PBEsol gives Ta2NbMoC4 (C2/m) (+1.5% biaxial strain in the (100) plane) a longest distance from Mo to its first shell of neighbours of 2.237 Å and a strain normal to the (100) plane of -1.163 %.

MACE-MPA-0 (machine-learned potential) predicts that the Fe-Co compound Fe4Co (Fmmm) has a volume of 11.8 Å³ per atom.

HSE06 gives a nanosheet of MoTe2 (molybdenum telluride) (-1.2% biaxial strain in its plane) a calculated smallest direct gap of 1.660 eV.

PBEsol+U predicts that ZnNi3O4 (zinc nickel oxide) (R-3m) (-1% biaxial strain in the (0001) plane) has a net magnetic moment of 0.00 μB per atom.

PBE gives CuZrN2 (R-3m) a density of states within about 0.2 eV of the Fermi level of 0.791 states/eV per atom, a mean Fermi velocity of 2.766 10⁵ m/s, a spin polarisation near the Fermi level of -39.29 % and a largest spin moment on one atom of 0.305 μB.

r2SCAN gives the Cd-Al compound Cd7Al (P4/mmm) a density of states within about 0.2 eV of the Fermi level of 0.330 states/eV per atom.

HSE06@PBE gives Ge1 O6 Sn1 Zn2 (R3) (-1.6% biaxial strain in the (0001) plane) a calculated smallest direct gap of 3.368 eV.

PBE predicts that WNb2C3 (P-3m1) (at 2.5 GPa) has a calculated band gap of 0.00 eV.

PET-MAD-S 1.6+D3(BJ) (machine-learned potential) predicts that Si3As4 (P31c) (-1.2% biaxial strain in the (0001) plane) has a volume of 22.4 Å³ per atom.

In experiments on PbTe (Fm-3m), the density is 8.2 g/cm³ (altaite) and a = 6.43 Å (rock salt, 15 K, synchrotron powder XRD). PBEsol gives rocksalt PbTe a density of 8.315 g/cm³, a mean distance to the nearest neighbour of 3.221 Å, a lattice constant a of 6.443 Å and a mean distance from the Pb site to its 6 nearest neighbours of 3.221 Å.

GFN1-xTB (tight binding) gives wurtzite InN (P6_3mc) (-0.75% uniaxial strain along [1-100]) an energy relative to the unstrained cell of 0.257 meV/atom and a uniaxial stress, positive in tension of -0.632 GPa.

PBE predicts that GaAl3Sb4 (gallium aluminum antimonide) (R3m) (+1.5% biaxial strain in the (0001) plane) has an energy relative to the unstrained cell of 4.422 meV/atom and a mean in-plane stress, positive in tension of 1.545 GPa.

PBEsol gives Ba1 Cl2 F2 Sr1 (R-3m) a mean electron effective mass of 1.04 electron masses.

r²SCAN+D3(BJ) predicts that S5 Te3 V2 W2 (Cm) (+1.2% biaxial strain in the (100) plane) has a lattice constant a of 25.63 Å, a lattice constant b of 3.355 Å, a lattice constant c of 5.801 Å, a density of 6.806 g/cm³, a mean distance to the nearest neighbour of 2.450 Å and a shortest distance from Te to its first shell of neighbours of 2.700 Å.

PBE predicts that cubic perovskite RbBiO3 (Pm-3m) (on the lattice of CsBiO3) has a density of states within about 0.2 eV of the Fermi level of 0.498 states/eV per atom.

LDA gives CoZnSe2 (cobalt zinc selenide) (Cm) (remark: doubtful: it includes the strain energy of another functional's geometry) a formation energy of -0.22 eV per atom.

PBE gives the Sr-Gd-Cu compound SrGdCu10 (P6/mmm) a density of states within about 0.4 eV of the Fermi level of 0.628 states/eV per atom, a spin polarisation near the Fermi level of -24.31 % and a largest spin moment on one atom of 6.793 μB.

PBE0 gives Sc3AlIn2N6 (scandium aluminum indium nitride) (P31m) a calculated smallest direct gap of 3.756 eV.

PBEsol gives Nd2CuS4 (neodymium copper sulfide) (I4/mmm) a density of 5.663 g/cm³, a mean distance to the nearest neighbour of 2.480 Å, a lattice constant a of 4.356 Å, a lattice constant c of 14.84 Å and a mean distance from the Nd site to its 9 nearest neighbours of 3.022 Å.

r2SCAN predicts that RbCr3NbO9 (rubidium chromium niobium oxide) (Pmn2_1) has a net magnetic moment of 0.43 μB per atom.

r2SCAN gives Ba2CrO4 (barium chromium oxide) (Pnma) a largest spin moment on one atom of 1.820 μB.

GFN1-xTB (tight binding) predicts that Ge4 Si3 Sn3 (Cm) (+0.8% biaxial strain in the (100) plane) has an energy relative to the unstrained cell of 1.162 meV/atom and a mean in-plane stress, positive in tension of 0.884 GPa.

PBE predicts that Ni4Hg3Sn3 (P2/m) (+1.5% biaxial strain in the (001) plane) has a density of states within about 0.2 eV of the Fermi level of 0.507 states/eV per atom, an energy relative to the unstrained cell of 2.948 meV/atom and a mean in-plane stress, positive in tension of 1.802 GPa.

LDA gives InAl5N6 (indium aluminum nitride) (P3m1) (-0.8% biaxial strain in the (0001) plane) a strain normal to the (0001) plane of 0.488 %.

PBE gives As3 La1 Sb2 (P-6m2) (-0.75% biaxial strain in the (10-10) plane) a density of states within about 0.2 eV of the Fermi level of 0.338 states/eV per atom, an energy relative to the unstrained cell of 0.882 meV/atom and a mean in-plane stress, positive in tension of -0.657 GPa.

PBE gives Ge3 Si7 (R3m) a lattice constant a of 3.920 Å, a lattice constant c of 47.99 Å, a density of 3.232 g/cm³, a mean distance to the nearest neighbour of 2.387 Å, a shortest distance from Si to its first shell of neighbours of 2.364 Å and a longest distance from Si to its first shell of neighbours of 2.428 Å.

MACE-MPA-0 (machine-learned potential) predicts that rutile SnO2 (P42/mnm) (+1.6% uniaxial strain along [001]) has a lowest optical phonon at the zone centre (negative if imaginary) of 114.7 cm⁻¹.

r2SCAN gives SnSi4C3Ge2 (P3m1) (at 10 GPa) a density of states within about 0.2 eV of the Fermi level of 0.144 states/eV per atom.

MACE-MPA-0 (machine-learned potential) predicts that Co1 Ge1 Ni3 Si3 (Pm) has a shear modulus (Hill average) of 76.55 GPa and a Young's modulus (Hill average) of 198.9 GPa.

PBEsol predicts that Ta3VC4 (tantalum vanadium carbide) (Cmmm) has a density of states within about 0.4 eV of the Fermi level of 0.383 states/eV per atom and an energy relative to the P21/m order of 0.162 meV/atom.

PET-OMat-S (machine-learned potential) gives In2GaP2As (Cm) a lowest optical phonon at the zone centre (negative if imaginary) of 44.24 cm⁻¹.

MACE-MPA-0 (machine-learned potential) gives K2TaVO6 (potassium tantalum vanadium oxide) (Fm-3m) a lowest optical phonon at the zone centre (negative if imaginary) of -220.5 cm⁻¹.